Computed values

Within PBEsol+SOC, CrF6Mg (R-3) is found to have a magnetization M of 0.25 Bohr magnetons per atom.
GaInS2Se (Cm) ((001) plane strained biaxially by +2.25%, remaining dimensions unchanged) was studied in DD-RSH-CAM, where its computed lowest direct band-gap energy E_dir equals 1.940 eV.
4H-germanium (P6_3/mmc) (under uniaxial strain of -2.4% in the [11-20] direction) was studied in DFT (PBEsol), where its atomic volume equals 22.7 Å3/atom. Experiment gives unstrained Ge (Fd-3m) a volume of 22.63 Å³/atom (298 K, diffraction).
Within DFT (LDA), NiAs-type ScTe (P63/mmc) (-1.5% uniaxial strain along [11-20]) (remark: without LO-TO splitting) is found to have a top zone-centre optical mode of 240 cm^-1.
YAgSeS (P3m1) (-1% biaxial strain in the (0001) plane) was studied in DFT (PBEsol) (remark: without LO-TO splitting), where its top zone-centre optical mode equals 330 cm^-1.
Within DFT (PBEsol), CaO6SiTe (P-6c2) (under uniaxial strain of +4.5% in the [0001] direction) is found to have a computed band gap of 3.42 eV.
AlHfTi6 (P-6m2) was studied in rev-vdW-DF2, where its atomic volume equals 17.4 Å3/atom.
Within hybrid DFT (HSE06), AlGa2Pd4Sc (P4/mmm) is found to have a formation energy per atom of -0.97 eV atom⁻¹.
CuInPd4 (P3m1) was studied in DFT (PBEsol), where its elastic stiffness c13 equals 129.2 GPa, its elastic stiffness c33 equals 261.0 GPa, its elastic stiffness c44 equals 45.57 GPa, its direction-averaged Drude plasma frequency equals 4.194 eV, its intraband plasma frequency ω_p (E ∥ ab) equals 4.574 eV and its ħω_p,c equals 3.305 eV.
As2Au2CaLa (P-3m1) was studied in r²SCAN+rVV10, where its electronic DOS in a window of about ±0.2 eV centered on the Fermi energy equals 0.362 states/eV per atom.
Within DFT (PBEsol), GeSi7TaW3 (P4mm) is found to have a ρ(300 K) of 19.0 uOhm cm.
hawleyite (cadmium sulphide) (under uniaxial strain of +2% in the [001] direction) was studied in hybrid DFT (HSE06), where its computed lowest direct band-gap energy E_dir equals 1.867 eV. As measured, unstrained CdS (sphalerite, F-43m) has a band gap of 2.42 eV (298 K).
Within rVV10, InS3Sb (Cmc2_1) (under uniaxial strain of +2.4% in the [010] direction) is found to have a strain energy of 1.556 meV atom⁻¹ and a uniaxial tensile stress (negative in compression) of 0.799 GPa.
Within r²SCAN+rVV10, L12 Ni3Co (Pm-3m) (+1.6% biaxial strain in the (001) plane) (remark: doubtful: the cells may be in different spin or electronic states, so their differences needn't come from the stated change) is found to have an atomic volume of 10.5 Å3/atom.
IrRhAl4 (C2/m) was studied in DFT (r2SCAN), where its lattice parameter a equals 8.582 Å, its b-axis length equals 3.558 Å, its cell parameter along the c axis equals 5.836 Å, its mass density equals 7.984 g/cm^3, its mean nearest-neighbour distance equals 2.617 Å and its conventional unit-cell parameter β equals 109.8 °.
Within vdW-DF2, Al2In4N3Sb3 (P3m1) is found to have an electronic DOS in a window of about ±0.4 eV centered on the Fermi energy of 0.278 states/eV per atom.
B2CaO3S3Zr (P1) was studied in hybrid DFT (HSE06), where its CBM effective mass equals 1.59 m_0.
AgCu4Sr (R3m) was studied in DFT (PBEsol), where its transverse acoustic velocity v_T in polycrystalline form equals 1.766 km s⁻¹ and its Debye temperature derived from elastic moduli equals 232.8 K.
Within DFT (r2SCAN), K2MgCdBi2 (P-4m2) is found to have an atomic volume of 33.7 Å3/atom.
Within DFT (PBEsol), Ag3Cs2H5 (C2/m) (using the Cs2Na3H5 cell parameters) is found to have a lowest zone-center optical phonon frequency (negative if imaginary) of -685.0 cm^-1.
Within DFT (PBEsol), HP-bismuth(III) oxide (ε_biax = -1.6% in the (0001) plane) is found to have a lowest zone-center optical phonon frequency (negative if imaginary) of 46.74 cm^-1, a direction-averaged optical dielectric constant of 8.057, a static refractive index n(0) averaged over directions of 2.838 and an optical birefringence (extraordinary minus ordinary) of -0.008. In experiments on unstrained Bi2O3 (cubic), the refractive index is 2.42 (at 589 nm).
Within DFT (LDA), CuMoZr2 (P4/mmm) is found to have an atomic volume of 16.9 Å3/atom.
Within DFT (r2SCAN), CuHfTa (P4/nmm) (remark: doubtful) is found to have a ħω_p,c of 2.663 eV.
AuClI2Rb4 (P2/m) was studied in DFT (r2SCAN), where its average distance d_avg from Rb to the 6 nearest atoms equals 3.550 Å.